DFT results

At the WC level, SrNi2In3 in P6/mmm shows a DOS within ~0.2 eV of E_F of 0.677 states/eV per atom. At the r²SCAN level, B1 scandium monosulfide (+3.6% [110] uniaxial strain, lateral dimensions fixed) shows a DOS within ~0.2 eV of E_F of 0.538 states/eV per atom, a mean Fermi speed of 7.057 10⁵ m/s, an energy relative to the unstrained structure of 12.55 meV per atom and a longitudinal stress in uniaxial tension (+) or compression (−) of 5.985 GPa. According to PBEsol, trigonal Cr₂SiMoC₄ in P3m1 (in the Ti₂SiMoC₄ lattice) has a DOS within ~0.2 eV of E_F of 0.587 states/eV per atom, a degree of spin polarisation around E_F of 43.05 % and a max. atomic spin moment m_s of 1.770 Bohr magnetons. According to LDA, NbRhCu4 in F-43m (remark: doubtful: the average over energy may be far from the value at the Fermi level itself, and can even change the other way) has a DOS within ~0.2 eV of E_F of 0.306 states/eV per atom. At the rVV10 level, rhombohedral Mg₃Zr₂ in R-3m shows a DOS within ~0.2 eV of E_F of 0.798 states/eV per atom. At the mBEEF level, ScHfW4 in F-43m shows a DOS within ~0.2 eV of E_F of 0.633 states/eV per atom. At the r²SCAN+D3(BJ)-ATM level, tetragonal BaPdGe₃ in I4mm (uniaxial [110] strain of -2%) shows a DOS within ~0.2 eV of E_F of 0.370 states/eV per atom, an energy relative to the unstrained structure of 2.723 meV per atom and a longitudinal stress in uniaxial tension (+) or compression (−) of -1.980 GPa. At the vdW-DF-C09 level, orthorhombic VIr in Cmcm shows a DOS within ~0.2 eV of E_F of 0.606 states/eV per atom. According to LDA, Au3Cu in I4/mmm (+2.4% biaxial strain in the (100) plane) has a DOS within ~0.2 eV of E_F of 0.274 states/eV per atom and a mean Fermi speed of 11.16 10⁵ m/s. According to BEEF-vdW, cubic TiTaNb₂ in F-43m (in the TiTaW₂ lattice) has a DOS within ~0.2 eV of E_F of 1.711 states/eV per atom and a mean Fermi speed of 4.255 10⁵ m/s. According to BEEF-vdW, hexagonal ScZrSnN in P-6m2 (in the ScTiSnN lattice) has a DOS within ~0.2 eV of E_F of 0.321 states/eV per atom. At the HSE06 level, trigonal LaGa₂Si₂ in P-3m1 shows a DOS within ~0.2 eV of E_F of 0.293 states/eV per atom. According to HSE06, orthorhombic Pd₅Mg in Cmmm has a DOS within ~0.2 eV of E_F of 0.600 states/eV per atom. At the PBEsol level, tetragonal CaLu₂Au₃ in P4/mmm shows a DOS within ~0.2 eV of E_F of 0.584 states/eV per atom, a modulus of rigidity (Hill average) of 26.09 GPa, an E_VRH of 70.78 GPa, an elastic stiffness constant C11 of 99.08 GPa, an elastic stiffness constant C12 of 75.99 GPa and an elastic stiffness constant C13 of 66.95 GPa. According to HISS, tetragonal RhCoPd₂As₂ in P-4m2 has a DOS within ~0.2 eV of E_F of 0.123 states/eV per atom. According to SCAN+rVV10, cubic Sc₄P₃Se in Pm-3m has a DOS within ~0.2 eV of E_F of 0.198 states/eV per atom. According to LAK, tetragonal MgRu₂Ge₂ in I4/mmm has a DOS within ~0.2 eV of E_F of 0.190 states/eV per atom. According to optB86b-vdW, hexagonal ordered TiSb₀.₅P₀.₅ in P6₃/mmc has a DOS within ~0.2 eV of E_F of 0.370 states/eV per atom. According to r²SCAN+D3(BJ)-ATM, trigonal Hf₃C₂F in P-3m1 (in the Hf₃C₂N lattice) has a DOS within ~0.2 eV of E_F of 0.282 states/eV per atom. At the LAK level, tetragonal Co₂AgSi₂ in P4/mbm (in the Co₂CuSi₂ lattice) shows a DOS within ~0.2 eV of E_F of 0.272 states/eV per atom. According to r²SCAN+SOC, YCu3Al2 in P6/mmm has a DOS within ~0.2 eV of E_F of 0.416 states/eV per atom. According to WC, monoclinic Ta₂NbC₂ in C2/c has a DOS within ~0.2 eV of E_F of 0.373 states/eV per atom. Experiment gives unstrained Ti (P63/mmc) a plasma energy of 2.52 eV (Drude fit by eye to infrared optical constants). At the PBEsol level, alpha-Ti in P63/mmc (+5.4% shear strain between [0001] and [11-20]) shows a DOS within ~0.2 eV of E_F of 1.161 states/eV per atom, a mean Fermi speed of 2.609 10⁵ m/s, an isotropically averaged Drude plasma energy of 3.912 eV, a ρ_0λ averaged over transport directions of 10.90 10⁻¹⁶ Ω m², an energy relative to the unstrained structure of 7.087 meV per atom and a shear component of the stress tensor of 2.272 GPa. According to HSEsol, orthorhombic Pd₃Cu₅ in Cmmm (uniaxial [001] strain of +0.8%) (remark: doubtful: it relaxed to a cell whose proportions differ from the given one's by over 8%) has a DOS within ~0.2 eV of E_F of 0.237 states/eV per atom, an energy relative to the unstrained structure of -0.156 meV per atom and a longitudinal stress in uniaxial tension (+) or compression (−) of -0.809 GPa.